formula	space group	case	lab value	theory	remark	result
InGa₅P₆	P31m, No. 157	-	-	DFT (LDA)	doubtful: it includes the strain energy of another functional's geometry	formation energy -0.37 eV per atom
Rh₃In₄	Cmmm, No. 65	-	-	WC	doubtful: it includes the strain energy of another functional's geometry	formation energy -0.41 eV per atom
iron monoaluminide	Imma, No. 74	+2% biaxial strain in the (001) plane	unstrained FeAl (Pm-3m): volume = 12.32 Å³/atom (diffraction)	MS-PBEl	doubtful: it relaxed to a cell whose proportions differ from the given one's by over 8%	atomic volume 13.2 Å³/atom
Sc2LaAl9	R-3m	-	-	DFT (LDA)	-	electronic density of states near the Fermi level (within about 0.4 eV) 0.523 states/eV per atom
Sr₂ZnO₃	Pnma, No. 62	+1% biaxial strain in the (100) plane	-	PBE0	-	calculated band gap 4.94 eV
InHgBi₂P₂	Pm, No. 6	-	-	SOGGA	-	calculated band gap 0.00 eV
MgScTiCSn	Pmmm, No. 47	+1.5% uniaxial strain along [010]	-	DFT-HSE06	-	atomic volume 16.9 Å³/atom
La₂CoGaSb	P4/mmm, No. 123	-	-	mBEEF	-	electronic density of states near the Fermi level (within about 0.2 eV) 0.436 states/eV per atom
Ga₄Al₂Sb₅As	C222, No. 21	-	-	DFT-r2SCAN	-	ρ_calc 6.193 g cm⁻³; mean distance to the closest neighbouring atom 2.737 Å; lattice constant a 7.638 Å; lattice parameter b 22.90 Å; c lattice constant 3.117 Å; average distance from Sb to its 6 nearest neighbors 2.935 Å
NiCdGa	Amm2	-	-	DFT-PBEsol	-	atomic volume 16.7 Å³/atom
Cs₂TlInBr₄	P2/m, No. 10	-	-	DFT-PBEsol	-	shear modulus (VRH average) 6.16 GPa; VRH-averaged elastic modulus E 16.45 GPa; Hill-averaged Poisson ratio 0.335; longitudinal acoustic velocity (polycrystalline average) 2.307 km/s; polycrystalline transverse sound velocity 1.150 km/s
ScTiV2P2	I4mm	-	-	PET-OMAD-S (machine-learned potential)	-	atomic volume 14.1 Å³/atom
LaPdAsF	P4/nmm, No. 129	-	-	PET-MAD-S 1.6 (machine-learned potential)	doubtful: it relaxed to a cell whose proportions differ from the given one's by over 8%; without LO-TO splitting	top zone-centre optical mode 269 1/cm
SrHg₂Al₂	I4/mmm, No. 139	-	-	r²SCAN+rVV10	-	atomic volume 23.0 Å³/atom
1T-NbTe2	P-3m1	+0.75% uniaxial strain along [11-20]	unstrained NbTe2 (C2/m): volume = 26.20 Å³/atom (diffraction)	HSE06+D3(BJ)	-	atomic volume 24.0 Å³/atom
NaLi₃H₄Se₄	C2, No. 5	-	-	DFT-PBEsol	-	direction-averaged optical dielectric constant 3.560; orientationally averaged refractive index in the long-wavelength limit 1.887
ScCdPd₄	F4̄3m, No. 216	-	-	DFT-r2SCAN	-	ρ_calc 9.487 g cm⁻³; mean distance to the closest neighbouring atom 2.770 Å; lattice constant a 7.418 Å; average Pd-site bond length (6 nearest neighbors) 2.623 Å
HfNb₃N₄	I4/mmm, No. 139	-	-	DFT-PBEsol	-	formation energy -1.34 eV per atom
Cd₃Pd	I4/mmm, No. 139	-	-	DFT-PBEsol	-	basal-plane ρe-ph at 300 K 6.232 μΩ cm; phonon-induced electrical resistivity in the c direction at 300 K 8.899 μΩ cm; λ 0.303; mean free path of electrons at 300 K 16.00 nm
CsNaI2	P4/nmm	-	-	DFT-PBEsol	-	atomic volume 46.3 Å³/atom
Cu₇Ge	Fm3̄m, No. 225	+1.5% shear strain between [110] and [001]	-	DFT-HSE06	-	calculated band gap 0.00 eV
TiMnPt2	I4/mmm	-	-	HSE12s	-	total magnetic moment per atom 1.20 μB per atom
MgCdSi₂S₆	R3, No. 146	-	-	mBEEF	-	atomic volume 18.4 Å³/atom
TlLiMg₃O₄	Cm, No. 8	-	-	BEEF-vdW	-	calculated band gap 2.80 eV